## Al8ErNi4 (I4/mmm)
DFT-PBE results
remark: 4f levels left out
computed band gap on the k-point mesh, which may exceed the true gap (0 if below 0.1 eV): 0.00 eV

## alpha-cristobalite O2Si, uniaxially strained by -1% along [001]
SevenNet-l3i5 (machine-learned potential) results
remark: without LO-TO splitting
highest-frequency Γ mode without LO–TO splitting: 1168 1/cm
experimental value: unstrained O2Si (P41212): highest zone-centre phonon = 1196 cm⁻¹ (powder, infrared spectroscopy)

## orthorhombic Ca2Si (Pnma), sheared by +5.4% between the [100] and [010] axes
DFT-r2SCAN results
remark: without LO-TO splitting
highest-frequency Γ mode without LO–TO splitting: 272 1/cm

## cubic CsPbF3 (Pm-3m)
vdW-DF-cx results
V/N: 23.0 Å^3/atom
experimental value: volume = 21.77 Å³/atom (diffraction)

## Hf4ZrC4N (R3m)
DFT-PBE results
a: 3.284 angstrom
cell length c: 40.13 angstrom
crystal density: 11.53 g/cc
average distance from each atom to its closest neighbor: 2.297 angstrom

## BaMg2Bi2 (P-3m1)
DFT-r2SCAN results
Hill shear modulus: 24.38 GPa
Hill Young's modulus EH: 59.59 GPa
elastic modulus C11: 68.75 GPa
elastic modulus C12: 19.96 GPa
elastic modulus C13: 19.61 GPa

## ordered CdGe0.5Si0.5N2 (P2_1)
r2SCAN+rVV10 results
mh* (harmonic average over directions): 1.121 m0

## In3Ga2AlSb6 (Cm)
DFT-r2SCAN results
CBM effective mass: 0.03 m0

## BaNbO3 (Pm-3m), under 20 GPa
DFT (LDA) results
mean density of states in a window of roughly ±0.2 eV centred on EF: 0.217 states/eV per atom

## ReS3SeW, two-dimensional (2D) nanosheet
DFT-PBEsol results
remark: doubtful
workfunction: 4.45 eV

## ordered Sn0.25Ge0.75Se (C2/m), (001) plane strained biaxially by -1%
DFT-r2SCAN results
a: 13.27 angstrom
b lattice parameter: 3.995 angstrom
cell length c: 7.132 angstrom
crystal density: 5.838 g/cc
average distance from each atom to its closest neighbor: 2.745 angstrom
shortest Sn nearest-neighbour distance: 2.935 angstrom

## Hf2N4Zr (R3m)
PET-OMAD-S (machine-learned potential) results
remark: without LO-TO splitting
highest-frequency Γ mode without LO–TO splitting: 796 1/cm

## GaSe4V (Cmmm)
DFT-PBEsol results
magnetic moment per atom: 0.03 μ_B/atom

## SrBaTi2O6 (Amm2)
PBEsol+U results
CBM effective mass: 0.82 m0

## ordered GeS0.75Se0.25 (C2/m)
SevenNet-l3i5 (machine-learned potential) results
formation energy per atom: -0.19 eV/atom

## VSe2 (P-3m1)
PBE+D3(BJ) results
remark: doubtful
highest spin moment of any atom: 0.351 Bohr magnetons

## Ti7NbC4 (R3m), -1.2% biaxial strain in the (10-10) plane
DFT-PBE results
mean density of states in a window of roughly ±0.4 eV centred on EF: 0.570 states/eV per atom
energy relative to the unstrained structure: 3.321 meV atom⁻¹
half-trace of the in-plane stress tensor (compression negative): -3.151 GPa

## W2S3Se (Pm)
DFT (LDA) results
remark: doubtful: it includes the strain energy of another functional's geometry
formation energy per atom: -0.91 eV/atom

## BeBrCl (Ima2), uniaxially strained by -2% along [001]
r2SCAN+D3(BJ) results
a: 5.366 angstrom
b lattice parameter: 5.471 angstrom
cell length c: 9.832 angstrom
crystal density: 2.862 g/cc
average distance from each atom to its closest neighbor: 2.080 angstrom
shortest Cl nearest-neighbour distance: 2.025 angstrom

## Fe7MnPt8 (Cmmm)
SevenNet-0 (machine-learned potential) results
Hill shear modulus: 47.44 GPa
Hill Young's modulus EH: 129.2 GPa
Poisson's ratio (Voigt–Reuss–Hill average): 0.362
longitudinal acoustic velocity (polycrystalline average): 3.843 km/s
speed of sound (shear waves, polycrystal): 1.788 km/s
elastic-constant Debye temperature TD: 248.5 K

## ordered Ge0.125Si0.875 (Pmm2), sheared by +1.5% between the [100] and [010] axes
DFT (LDA) results
lowest zone-center optical phonon frequency (negative if imaginary): 108.9 1/cm

## S2WZr (Pmm2)
PET-MAD-S 1.6 (machine-learned potential) results
lowest zone-center optical phonon frequency (negative if imaginary): 95.95 1/cm

## H2Tb (Fm-3m), (111) plane strained biaxially by -1.5%
LDA (VWN) results
remark: not the ground state
average Fermi velocity: 0.481 10⁵ m/s
near-EF spin polarization: -93.83 %
highest spin moment of any atom: 5.881 Bohr magnetons
experimental value: unstrained H2Tb (Fm-3m): ordered moment = 7.6 μB (for Tb, 4.6 K, neutron diffraction)

## SrPbTi2O6 (P4/mmm), -2.4% biaxial strain in the (001) plane
DFT-r2SCAN results
computed band gap: 2.16 eV
experimental value: Pb0.5Sr0.5TiO3 (alloy): optical gap = 3.55 eV (film)